{"formula": "magnesium zinc oxide MgZnO2", "sg": "R-3m, rhombohedral", "case": "(11-20)-oriented surface, t_film = 6.1 Å", "experiment": "MgZnO2 (alloy, P63mc): band gap = 4.5 eV (film)", "xc": "PBE0@PBE", "calculated direct gap Eg,dir [eV]": 3.446}
{"formula": "(100) beta-lithium gallate surface", "case": "t_film = 5.4 Å", "experiment": "bulk LiGaO2 (Pna21): band gap = 5.2 eV", "xc": "HSE06 hybrid DFT", "calculated direct gap Eg,dir [eV]": 5.045}
{"formula": "(110) Sn2S3Te surface", "sg": "Imm2, orthorhombic", "case": "t_film = 5.4 Å", "xc": "DFT (PBE)", "remark": "doubtful: the gap is so narrow that the bands may be crossed or inverted", "calculated direct gap Eg,dir [eV]": 0.434}
{"formula": "Ga2TeSe", "sg": "R3m, rhombohedral", "case": "two-dimensional (2D) nanosheet, layer number N = 1", "experiment": "GaTe0.5Se0.5 (alloy, monoclinic, C2/m): band gap = 1.8 eV (nanostructure, photoluminescence)", "xc": "HSE06@PBE", "calculated direct gap Eg,dir [eV]": 1.899}
{"formula": "PbSnS2", "sg": "Amm2", "case": "sheet, 3 layers", "xc": "HSE06@PBE", "remark": "doubtful", "calculated direct gap Eg,dir [eV]": 0.918}
{"formula": "(001) GeSi2 surface", "sg": "C2/c, monoclinic", "case": "film thickness: 16.2 Å, termination: H", "xc": "AM05", "calculated direct gap Eg,dir [eV]": 0.652}
{"formula": "gallium aluminum arsenide Ga4AlAs5", "sg": "Cm, monoclinic", "case": "(11-20)-oriented surface, t_film = 8.1 Å", "experiment": "Al0.2Ga0.8As (alloy, F-43m): band gap = 1.76 eV (film, low temperature, -400 mV bias, photocurrent onset)", "xc": "DFT (PBEsol)", "calculated direct gap Eg,dir [eV]": 1.346}
{"formula": "MgSnN2", "sg": "R3m", "case": "(11-20) surface, 3.4 Å film", "experiment": "bulk MgSnN2 (alloy, Fm-3m): band gap = 2.3 eV", "xc": "HSE06 hybrid DFT", "calculated direct gap Eg,dir [eV]": 2.398}
{"formula": "zinc-blende AlAs", "sg": "F-43m", "case": "(110) surface, 8.1 Å film", "experiment": "bulk AlAs (zincblende, F-43m): smallest direct gap = 3.14 eV (300 K, transmission)", "xc": "HSE06 hybrid DFT", "calculated direct gap Eg,dir [eV]": 2.395}
{"formula": "titanium dioxide", "case": "film with its surfaces parallel to the (100) planes, around 9 angstroms thick, outermost oxygen swapped out for sulfur", "xc": "DFT (PBEsol)", "calculated direct gap Eg,dir [eV]": 0.174}
{"formula": "ThTe3", "sg": "P21/m", "case": "sheet, 1 layer", "xc": "HSE06 hybrid DFT", "calculated direct gap Eg,dir [eV]": 1.640}
{"formula": "rubidium lithium fluoride RbLiF2", "sg": "C2/c, monoclinic", "xc": "DFT (PBE)", "calculated direct gap Eg,dir [eV]": 6.544}